First-principles data

Q: What does OFR2 give for SrLa₂Te₂F₄ in I4/mmm?
A: The calculated band gap is 0.92 eV.

Task: estimate the HSE06+D3 result for C₆N₁₂O₁₆ in P2₁/c.
Answer: calculated band gap 4.20 eV

Task: estimate the rMS-RPBEl result for the strontium molybdenum oxide Sr₂Mo₃O₈ in C2/m.
Answer: calculated band gap 0.00 eV

Task: estimate the SCAN0 result for SrLuCuS₂Se in Cmcm.
Answer: calculated band gap 3.01 eV

Experiment gives SrCu2SiS4 (P3121) a band gap of 3.04 eV (powder, 295 K, diffuse reflectance).
Q: What does GW (G₀W₀@r²SCAN) give for SrCu₂SiS₄ in P4̄2c?
A: The calculated band gap is 1.60 eV.

Q: What does r2SCAN give for CaTeF₆ in Immm (in the SrTeF₆ lattice)?
A: The calculated band gap is 4.83 eV.

Task: estimate the WC result for HfCu6Sb in P4/mmm (on the lattice of HfNi6Sb).
Answer: calculated band gap 0.00 eV

Q: What does TPSS give for La7YO12 in Pm?
A: The calculated band gap is 2.44 eV.

Q: What does r2SCAN give for Ta4W3Ru in Pmmm?
A: The calculated band gap is 0.00 eV.

Task: estimate the HSE12s result for In4AsPSb2 in I-4 (+0.75% shear strain between [001] and [110]).
Answer: calculated band gap 0.53 eV

Q: What does optB88-vdW give for CrNb2CN2 in I4/mmm?
A: The calculated band gap is 0.00 eV.

When InSn (phase not stated) is measured, the band gap is 0 eV (a metal, no gap).
Q: What does MS2 give for the In-Sn compound InSn in P6̄m2?
A: The calculated band gap is 0.00 eV.